CaTe [P6_3/mmc] was studied in MACE-MPA-0 (machine-learned potential), where its volume equals 33.2 Å³/atom. In the lab, CaTe (Fm-3m) shows a volume of 31.93 Å³/atom (diffraction). ordered Ga0.2Sc0.8N [I4/m] was studied in r2SCAN meta-GGA, where its hole mass (harmonic mean over directions) equals 0.404 m_e, its shear modulus (Hill average) equals 145.4 GPa, its Young's modulus (Hill average) equals 355.4 GPa, its elastic constant C11 equals 385.0 GPa and its elastic constant C12 equals 132.5 GPa. Within r2SCAN meta-GGA, ordered Mg0.5Hg0.25Zn0.25S [R3m] is found to have a lowest optical phonon at the zone centre (negative if imaginary) of 27.65 cm⁻¹, a mean electronic relative permittivity of 5.072 and a long-wavelength refractive index (mean over directions) of 2.252. HfZr2GeO8 [Cmm2] (cell parameters taken from HfTi2GeO8) was studied in LC-ωPBE, where its calculated band gap equals 10.21 eV.